Simulation summary

Ga3PAs2 (space group P3m1), neutral Ga vacancy (next to 1 As and 3 P), under +0.5% of biaxial strain in the (0001) plane ({111} on the underlying cubic axes), 24-atom cell | GGA-PBEsol | calculated widest band gap in the vicinity of the Fermi level 0.505 eV | calculated HOMO-LUMO gap 0.000 eV
InGaSe2 (space group P63mc) | HSE06@PBE | calculated widest band gap in the vicinity of the Fermi level 1.065 eV | calculated HOMO-LUMO gap 1.065 eV
HfSnS4 (space group P-3m1) | PBE+D3(BJ) | calculated widest band gap in the vicinity of the Fermi level 0.910 eV | calculated HOMO-LUMO gap 0.910 eV
Al$_4$PAs$_2$Sb (space group R3m, #160) | HSE | calculated widest band gap in the vicinity of the Fermi level 1.105 eV | calculated HOMO-LUMO gap 1.105 eV
ZrTi$_3$O$_8$ (space group Cm, #8), neutral point defect O$_{\mathrm{i}}$, 36-atom supercell | GGA-PBEsol | calculated widest band gap in the vicinity of the Fermi level 2.361 eV | calculated HOMO-LUMO gap 2.361 eV
BaB$_6$ (space group R-3m, #166), neutral point defect O$_{\mathrm{i}}$, 28-atom supercell at +3% (111) epitaxial strain | B3LYP | calculated widest band gap in the vicinity of the Fermi level 0.985 eV | calculated HOMO-LUMO gap 0.985 eV
In$_2$B$_3$N$_5$ (space group Imm2, #44), point defect C$_{\mathrm{N}}$ (site 1 of 3), doped with 10% carbon | PBE+D3(BJ) | calculated widest band gap in the vicinity of the Fermi level 1.447 eV | calculated HOMO-LUMO gap 0.000 eV
TiSiO4 (space group P2), Sb substituting for Si (site 2 of 2), 1 in 6 | GGA-PBEsol | calculated widest band gap in the vicinity of the Fermi level 1.972 eV | calculated HOMO-LUMO gap 0.430 eV
GaAlN$_2$ (space group P3m1, #156), point defect Ge$_{\mathrm{Ga}}$, on 1 of 9 sublattice sites | PW91 | calculated widest band gap in the vicinity of the Fermi level 2.938 eV | calculated HOMO-LUMO gap 0.000 eV
α-Cs$_3$Sb$_2$Cl$_9$ (space group P321, #150) | revTPSS | calculated widest band gap in the vicinity of the Fermi level 2.471 eV | calculated HOMO-LUMO gap 2.471 eV; vs experiment: optical gap 2.96 eV (powder, diffuse reflectance)
wurtzite AlP (space group P6$_3$mc, #186), point defect Si$_{\mathrm{P}}$, on 1 of 18 sublattice sites | PBE0 | calculated widest band gap in the vicinity of the Fermi level 1.788 eV | calculated HOMO-LUMO gap 0.920 eV | net spin magnetic moment per cell 1 μB | max. atomic spin moment m$_s$ 0.165 μB; vs experiment: undoped AlP (F-43m): band gap 2.42 eV (298 K)
Sb4S3SeTe2, neutral Te-on-Sb antisite (site 1 of 4) in a sheet, 20-atom cell | PBEsol+D3 | calculated widest band gap in the vicinity of the Fermi level 0.278 eV | calculated HOMO-LUMO gap 0.000 eV